HSE06 run on Re2CoSn3 intermetallic (space group Cmmm, no. 65), at the lattice parameters of Mn2CoSn3 finished: theoretical bandgap = 0.00 eV
LAK run on LaAgPdIn intermetallic (space group R3m, no. 160) finished: theoretical bandgap = 0.00 eV
mTASK run on ordered PbSe1.25S0.75 (space group Cm, no. 8) finished: theoretical bandgap = 0.19 eV
r2SCAN run on Al2Cu intermetallic (space group C2/c, no. 15) finished: theoretical bandgap = 0.00 eV; vs experiment: Al2Cu (Al2Cu type, I4/mcm): band gap = 0 eV (a metal, no gap)
DD-RSH-CAM run on Ca4H6BrCl (space group C2/m) finished: theoretical bandgap = 3.50 eV
WC run on MnFeIr2 intermetallic (space group I-4m2, no. 119) finished: theoretical bandgap = 0.00 eV
HSE06 run on VNi6Bi (space group P4/mmm), -3% biaxial strain in the (001) plane, other dimensions held finished: theoretical bandgap = 0.00 eV
HSE06+D3 run on NBrCl (space group P-1, no. 2), (100) in-plane biaxial strain of +1.6% finished: theoretical bandgap = 3.23 eV
HISS run on NaMgAs (sodium magnesium arsenide) (space group P-6m2, no. 187) finished: theoretical bandgap = 0.74 eV
GW (G0W0 from HSE06) run on Sr2BiSbO6 (space group R-3), at 4 GPa finished: theoretical bandgap = 4.00 eV
WC run on TiRuAl2 intermetallic (space group Fm-3m, no. 225) finished: theoretical bandgap = 0.00 eV
HSE12s run on MgYAu4 intermetallic (space group F-43m, no. 216) finished: theoretical bandgap = 0.00 eV
HISS run on ordered TaVSi2Sb0.5P1.5 (space group I4mm, no. 107) finished: theoretical bandgap = 0.00 eV
LDA run on YScPdPt intermetallic (space group Amm2, no. 38) finished: theoretical bandgap = 0.00 eV
HSE12 run on CaGa3Al4 intermetallic (space group P4/mmm, no. 123) finished: theoretical bandgap = 0.00 eV
LDA run on YScGaN3 (yttrium scandium gallium nitride) (space group P3m1, no. 156), +1.5% [1-100] uniaxial strain finished: theoretical bandgap = 0.65 eV
LMBJ run on CdB2O4 (space group Cccm), -1.6% uniaxial strain along [100] finished: theoretical bandgap = 6.03 eV
HSE06 run on Y2Zn2NiPtGe4 (space group C222) finished: theoretical bandgap = 0.00 eV
HSE06 run on ordered ZnGe0.5Si0.5P2 (space group I-4, no. 82) finished: theoretical bandgap = 1.91 eV
HSE06 run on Sn2PbSiO8 (space group C2/m, no. 12) finished: theoretical bandgap = 1.95 eV
PBEsol run on Hf2ZrMoN4 (hafnium zirconium molybdenum nitride) (space group Pmmm, no. 47) finished: theoretical bandgap = 0.00 eV
mTASK run on ordered Mg0.5Zn0.5ThN2 (space group Pmm2, no. 25) finished: theoretical bandgap = 1.49 eV
RS-DDH run on Ba2Sr2P2O (space group I4/mmm, no. 139), (001) in-plane biaxial strain of -1% finished: theoretical bandgap = 1.37 eV
WC run on digallium pentatelluride (space group I4/m, no. 87), (001) in-plane biaxial strain of -2.4% finished: theoretical bandgap = 0.51 eV; vs experiment: Ga2Te5 (I4/m): smallest direct gap = 1.36 eV (film, optical absorption corrected for scattering)
M11 run on ordered RbAuSe1.5S0.5 (space group Amm2, no. 38) finished: theoretical bandgap = 5.84 eV
TPSS run on TiRuAgPt intermetallic (space group Pmmm, no. 47) finished: theoretical bandgap = 0.00 eV
HSE06 run on Al2SeS (space group R3m) finished: theoretical bandgap = 0.00 eV
HISS run on Ta5Al intermetallic (space group Cmmm, no. 65) finished: theoretical bandgap = 0.00 eV
rev-vdW-DF2 run on SbInSe2Te (space group Cm, no. 8), at the lattice parameters of SbGaSe2Te finished: theoretical bandgap = 0.00 eV
PBEsol+D3(BJ) run on HgAsAlSeTe3 (space group P1, no. 1) finished: theoretical bandgap = 0.96 eV
HSE12s run on yttrium hypocarbide electride (space group R-3m, no. 166), (0001) in-plane biaxial strain of +0.8% finished: theoretical bandgap = 0.00 eV; vs experiment: unstrained Y2C (R-3m): band gap = 0 eV (metallic, no gap)
HSE06 run on HfZr2GeC4 (space group P3m1, no. 156), at the lattice parameters of HfZr2SiC4 finished: theoretical bandgap = 1.34 eV